Simulation summary

* Li₃PSSe₃ (Cm): PET-OMat-S (machine-learned potential) E_f -0.81 eV per atom
* ScGa₂N₃ (Immm): PET-OMat-S (machine-learned potential) E_f -0.65 eV per atom
* Na2S (P42/mnm): r²SCAN+rVV10 (remark: doubtful: it includes the strain energy of another functional's geometry) E_f -1.19 eV per atom; vs experiment: Na2S (Fm-3m): formation enthalpy = -365 kJ/mol, or -1.26 eV/atom (298 K, thermochemical tables)
* WGe₂ (I4/mmm): r²SCAN E_f 0.12 eV per atom
* In₃Ga₂B₂As₇ (R3m): r²SCAN E_f -0.06 eV per atom
* CaBeZn₂S₄ (P3m1): r²SCAN+D3(BJ) E_f -1.24 eV per atom
* CuIn₃P₂S₂ (P4̄m2): GGA-PBEsol E_f -0.35 eV per atom
* BaZn₂GeGa (I4mm): r²SCAN E_f -0.43 eV per atom
* filled beta-cristobalite-type CsTaN₂: optB88-vdW E_f -1.39 eV per atom
* α-CuInSe₂: MS0 (remark: doubtful: it includes the strain energy of another functional's geometry) E_f -0.42 eV per atom; vs experiment: formation enthalpy = -200 kJ/mol
* Ga₂AlP₂Sb (P3m1): r²SCAN E_f -0.42 eV per atom
* chalcopyrite ZnSnP₂ (I4̄2d): GGA-PBEsol E_f -0.18 eV per atom; vs experiment: formation enthalpy = -86.6 kJ/mol
* AgTlGeF6 (P312): GGA-PBEsol E_f -2.01 eV per atom
* AgCuIn₂Se₂S₂ (P1): HSE E_f -0.58 eV per atom
* Mg₂YRu₂ (I4/mmm): r²SCAN+rVV10 E_f 0.08 eV per atom
* CoPd₃Si₈ (Cmmm): HSE E_f -0.27 eV per atom